hexagonal TaGe in P63/mmc, #194 by GGA-PBE → bulk modulus 114 GPa
Bi2Sb2SeTe5 in Cm by revPBE+D3 (remark: doubtful: it includes the strain energy of another functional's geometry) → heat of formation -0.2 eV per atom
Pb2TiBiO6 in Fm-3m, at 4 GPa by MACE-MPA-0 (machine-learned potential) → atomic volume 14 Å3/atom
orthorhombic PbHfO3 in Pbam, #55, under uniaxial strain of +1% in the [010] direction by r²SCAN (remark: doubtful) → directionally averaged hole effective mass (harmonic mean) 0.724 m_0
orthorhombic Li2GeO3 in Cmc21, #36, -0.8% biaxial strain parallel to (001) by PBEsol+D3 → computed min. direct gap 3.782 eV; vs measured: unstrained Li2GeO3 (Cmc21): optical gap = 6.0 eV
orthorhombic FeIrNi2 in Pmm2, #25, at p = 6 GPa by GGA-PBE → unit cell dimension a 3.591 Å, lattice parameter b 3.652 Å, cell parameter along the c axis 7.226 Å, volumetric mass density 12.81 g cm⁻³, mean nearest-neighbor separation 2.509 Å, minimum first-shell coordination distance d_min of Ir 2.543 Å
MnP-type PdGe in Pnma, #62 by LAK → electronic density of states near the Fermi level (within about 0.4 eV) 0.263 states/eV per atom
trigonal Hf3Ti3Al6C10 in P-3m1, #164 by GGA-PBEsol → computed band gap 0.0 eV